{"compound": "ScSbTe3", "space_group": "Fddd, #70", "method": "DFT-HSE06", "formation energy from the elements [eV per atom]": -0.8}
{"compound": "BaSn2Sb2(01-18)", "space_group": "R-3m, #166", "method": "DFT-r2SCAN", "γ_surf [J/m^2]": 0.3}
{"compound": "LiNbO3-type NiTiO3", "method": "r2SCAN+U", "maximum local magnetic moment [μ_B]": 1.67, "volume magnetization μ_0M [T]": 0.00, "magnetic energy difference ΔE = E_other − E_FM (lowest-energy other order) [meV per magnetic atom]": -7, "measured": "NiTiO3 (R-3): ordered moment 2.25 μB (powder, for Ni, neutron diffraction), saturation moment per atom 0.446 μB (in a saturating field, 1.5 K, pulsed-field magnetisation)"}
{"compound": "Zn2WMo2O8", "space_group": "Cmc21", "method": "DFT-HSE06", "calculated direct gap E_g^dir [eV]": 2.75}
{"compound": "stannite-type Cu2CdSiTe4", "method": "DFT-r2SCAN", "bulk modulus [GPa]": 54}
{"compound": "ThSi3O8", "space_group": "C2/m, #12", "method": "MPB, on r2SCAN with the gap of HSE06", "lower wavelength bound of a waveguide's anomalous-dispersion regime [nm]": 526}
{"compound": "Mg4Hg2Si(101)", "space_group": "P4/mmm, #123", "method": "DFT-r2SCAN", "workfunction [eV]": 3.6}
{"compound": "LaInW2O8", "space_group": "I-4, #82", "method": "DFT-r2SCAN", "formation energy from the elements [eV per atom]": -2.5}
{"compound": "NbVNi", "space_group": "P4/mbm, #127", "method": "a learned potential, on a structure that the potential relaxed and DFT didn't", "mean atomic volume of the structure optimised with a machine-learned potential and not with DFT [Å3/atom]": 14.20, "formation energy from a machine-learning potential on its own relaxed structure without DFT relaxation [eV per atom]": -0.068, "MLIP energy above competing phases (MLIP-relaxed structure, no DFT relaxation) [meV per atom]": 100}
{"compound": "IrO3", "space_group": "R-3c, #167", "method": "Meep, on r2SCAN", "polarization extinction ratio (PER) of the wire grid at 248 nm [dB]": 16.5, "transmission of the wire grid at 248 nm [%]": 44}
{"compound": "CrRhF6", "space_group": "R32", "method": "r2SCAN+U", "mean atomic volume [Å3/atom]": 12}
{"compound": "weberite Ca2Sb2O7", "system": "start: r²SCAN, carriers: holes", "method": "G0W0@r2SCAN, with spin-orbit coupling where it matters, at 300 K", "m*_DOS (holes, G0W0) [m_0]": 4.16}
{"compound": "CsCuHfTe3(001)", "space_group": "Cmcm, #63", "method": "r2SCAN+rVV10", "γ_surf [J/m^2]": 0.4}
{"compound": "Fe6As4O15", "space_group": "P-1, #2", "method": "DFT-r2SCAN", "magnetic moment [μB per atom]": 0.0}
{"compound": "MgCu2Ge", "space_group": "I41/amd", "method": "DFT-r2SCAN", "formation energy from the elements [eV per atom]": -0.1}
{"compound": "Mg4Ti2O3N3", "space_group": "P-3m1", "method": "DFT-r2SCAN", "spectral width of the hyperbolic region [eV]": 0.69, "C*_ab": 8, "color coordinate L*": 49, "a*": 3, "b* value": 7, "lowest principal plasma energy [eV]": 0.02}
{"compound": "NiV(PO4)2", "space_group": "P21/m", "method": "r2SCAN+U", "mean atomic volume [Å3/atom]": 11}
{"compound": "CsSnBi", "space_group": "Cmc21, #36", "method": "Boltzmann equation in r2SCAN", "wave-like tunneling fraction of the lattice thermal conductivity at 300 K from the Boltzmann transport equation with r2SCAN [%]": 23.31, "max-to-min anisotropy ratio of the phonon thermal conductivity at 300 K from r²SCAN BTE calculations": 1.40, "smallest principal value of the lattice thermal conductivity tensor at 300 K from the Boltzmann transport equation with r²SCAN [W m⁻¹ K⁻¹]": 0.17, "average frequency-normalised phonon linewidth at 300 K (Boltzmann transport, r2SCAN) [%]": 5.34, "lattice thermal conductivity (κ_xx + κ_yy + κ_zz)/3 at 300 K in r2SCAN [W m⁻¹ K⁻¹]": 0.20}
{"compound": "La3Tm", "space_group": "P63/mmc, #194", "method": "DFT-r2SCAN", "remark": "4f moments left out; the magnetic order is undecided", "maximum local magnetic moment [μ_B]": 0.11, "volume magnetization μ_0M [T]": 0.05, "absolute value of the spin polarization at E_F [%]": 0.00, "magnetic energy difference ΔE = E_other − E_FM (lowest-energy other order) [meV per magnetic atom]": 2}
{"compound": "AlB2-type VB2", "space_group": "P6/mmm", "method": "DFT-r2SCAN", "300 K resistivity of 8-nm-wide square nanowires calculated with the r²SCAN functional [uOhm cm]": 13.8}
{"compound": "Sc2O2Te", "space_group": "P21/m, #11", "system": "temperature: 300", "method": "DFT-HSE06", "HSE06 lattice thermal conductivity κ_lat in the c direction at 300 K from the phonon Boltzmann equation [W m⁻¹ K⁻¹]": 6.68}
{"compound": "SrNi2Ge", "space_group": "R-3m, #166", "method": "DFT-r2SCAN", "root mean square Fermi velocity [10⁵ m/s]": 6.29, "plasma frequency anisotropy ω_p,mid/ω_p,min": 3.8}
{"compound": "Dy4MgAl3B16", "space_group": "Pmm2, #25", "method": "DFT-r2SCAN", "intrinsic (phonon-limited) resistivity along the easy transport direction at 300 K [uOhm cm]": 6.40, "electrical resistivity anisotropy ratio (max/min)": 4.84, "ρ_ph(77 K) from Ziman's formula with r2SCAN [uOhm cm]": 0.74, "r2SCAN relative temperature coefficient of the electron-phonon resistivity, d(ln ρ)/dT, at 300 K [% per K]": 0.534, "Drude relaxation time at 300 K (r2SCAN) [fs]": 22.2, "plasma energy ħω_p (r2SCAN) [eV]": 4.24}
{"compound": "Bi2ZnO6", "space_group": "P42/mnm, #136", "method": "DFT-HSE06", "calculated direct gap E_g^dir [eV]": 0.79, "calculated energy gap including spin-orbit interaction [eV]": 0.79, "volumetric mass density [g/cm³]": 8.43, "decomposition energy (negative if stable) [meV per atom]": 99, "measured": "band gap 1.8 eV (approximate, n-type conducting), optical gap 1.7 eV (diffuse reflectance)"}